Calculated properties

hcp cadmium [P63/mmc]
functional: GGA-PBEsol
room-temperature resistivity: 8 micro-ohm cm
measured: resistivity 6.83 μΩ cm (hcp, 293 K)

tetragonal Hf2Li [I4/mmm]
functional: WC
DOS within ~0.2 eV of E_F: 0.558 states/eV per atom
average v_F: 4.195 10⁵ m/s

tetragonal Zr2HfC3 [I4/mmm]
functional: DFT-LDA
E_form: -1.0 eV per atom

antifluorite potassium selenide
functional: GGA-PBE
remark: doubtful
hole effective mass m_h* harmonically averaged over directions: 8.723 m_0

zinc-blende cadmium sulfide [F-43m], (111)-plane biaxial strain: -2.25%, cell clamped out of plane
functional: HSE06@PBE
theoretical smallest valence-to-conduction band gap at the same k-point: 2.097 eV
measured: unstrained CdS (sphalerite, F-43m): band gap 2.42 eV (298 K)

tetragonal magnesium germanium nitride [I-42d]
functional: GGA-PBEsol
ε_s: 9

zinc-blende aluminum arsenide, [111] axis strained by -3%, remaining dimensions unchanged
functional: GW (G0W0@PBE)
theoretical band gap: 1.8 eV
measured: unstrained AlAs (F-43m): band gap 2.16 eV

PbTiO3 [P4mm], +1% biaxial strain in the (001) plane
functional: GGA-PBEsol
length of lattice vector a: 3.911 angstrom
lattice constant c: 4.079 angstrom
theoretical density: 8.067 g/cc
average nearest-neighbor distance ⟨d_NN⟩: 2.009 angstrom
shortest bond length from Pb to its first coordination sphere: 2.531 angstrom
first-shell Pb bond distance (max.): 2.795 angstrom
measured: unstrained PbTiO3 (P4mm): a = 3.896 Å (perovskite cell, c/a 1.063), density 7.9 g/cm³ (single crystal)

hexagonal lanthanum scandate [P-6m2], pressure: 1.5 GPa
functional: GGA-PBEsol
volume strain ε_V: -1.270 %

NiAs-type palladium monotelluride, +0.75% (0001) biaxial strain
functional: GGA-PBEsol
phonon-limited in-plane resistivity ρ_ab at 300 K: 24.73 micro-ohm cm
e-ph resistivity at 300 K (I ∥ c): 17.07 micro-ohm cm
λ_e-ph: 0.650
electronic MFP λ_e (T = 300 K): 5.517 nm
measured: unstrained PdTe (NiAs-type hexagonal, P63/mmc): resistivity 61.7 μΩ cm (single crystal, 300 K, four-probe resistivity); unstrained PdTe (P63/mmc): electron–phonon coupling constant 0.7 (polycrystal, by McMillan's formula, McMillan formula from Tc and a Debye temperature of 200 K)

tetragonal BaSrMo2O8 [I-4]
functional: GGA-PBEsol
remark: doubtful
conduction-band effective mass: 2.59 m_0

CsI [Fm-3m]
functional: revTPSS
Poisson's ratio (Voigt–Reuss–Hill average): 0.289
longitudinal wave velocity of the polycrystalline aggregate: 1.935 km s⁻¹
isotropic aggregate V_S: 1.055 km s⁻¹
elastic-constant Debye temperature T_D: 89.23 K
measured: CsI (CsCl type, Pm-3m): Poisson's ratio 0.26, longitudinal speed of sound 2.225 km/s (286 K, Hill average from single-crystal constants, ultrasonic pulse), transverse speed of sound 1.276 km/s (286 K, Hill average from single-crystal constants, ultrasonic pulse); CsI (Pm-3m): Debye temperature 115 K (from elastic constants)

wurtzite aluminum nitride [P63mc], pressure: 2 GPa
functional: GGA-PBEsol
bulk modulus K: 209 GPa
measured: AlN (wurtzite, P63mc) at ambient pressure: bulk modulus 208 GPa

trigonal BeZnSeTe [P3m1]
functional: GGA-PBEsol
elastic-constant Debye temperature T_D: 299.2 K

trigonal ordered Mg0.5Zn0.5Se [P3m1], +2% (0001) biaxial strain
functional: MS2
hole effective mass m_h* harmonically averaged over directions: 0.445 m_0

B1 niobium carbide
functional: GGA-PBEsol
E_form: -0.6 eV per atom
measured: formation enthalpy -138 kJ/mol (298 K)

cubic zirconium nitride, +1.5% axial strain in the [110] direction
functional: GGA-PBEsol
room-temperature resistivity: 12 micro-ohm cm
measured: unstrained ZrN (cubic, Fm-3m): resistivity 20 μΩ cm (293 K)

orthorhombic ordered Zr0.5Ti1.5N [Amm2]
functional: PET-OMat-S (machine-learned potential)
wavenumber of the lowest-lying optical phonon at the Brillouin zone centre (negative if imaginary): -43.96 cm-1

AlB2-type TaB2 [P6/mmm]
functional: GGA-PBEsol
theoretical density: 12.42 g/cc
average nearest-neighbor distance ⟨d_NN⟩: 1.995 angstrom
length of lattice vector a: 3.086 angstrom
lattice constant c: 3.285 angstrom
mean distance d_avg of the 12 nearest atoms from the Ta site: 2.423 angstrom
measured: density 12620 kg/m³, or 12.62 g/cm³ (hexagonal), a = 3.08, c = 3.27 Å (AlB2 type)

rock-salt calcium oxide [Fm-3m]
functional: GGA-PBEsol
remark: without LO-TO splitting
highest-frequency Γ mode without LO–TO splitting: 274 cm-1
measured: highest zone-centre phonon 295 cm⁻¹ (infrared dielectric response)

RuNbCN [R3m]
functional: GGA-PBEsol
Hill shear modulus: 74.28 GPa
Young's modulus (Voigt–Reuss–Hill average): 204.1 GPa
elastic tensor component C11: 593.9 GPa
elastic tensor component C12: 222.8 GPa
elastic tensor component C13: 166.2 GPa
elastic tensor component C33: 298.5 GPa

rock-salt barium sulfide, (111)-plane biaxial strain: +1.5%, cell clamped out of plane
functional: RPBE
theoretical band gap: 2.4 eV
measured: unstrained BaS (rock salt, Fm-3m): band gap 3.8 eV

hexagonal boron nitride [P-6m2], pressure: 6 GPa
functional: rev-vdW-DF2
volume: 8 Å³ per atom
measured: BN (F-43m) at ambient pressure: volume 5.91 Å³/atom (diffraction)

rhombohedral CuAl3 [R-3m]
functional: GGA-PBEsol
theoretical density: 4.047 g/cc
average nearest-neighbor distance ⟨d_NN⟩: 2.632 angstrom
length of lattice vector a: 2.829 angstrom
lattice constant c: 25.67 angstrom
mean distance d_avg of the 6 nearest atoms from the Cu site: 2.570 angstrom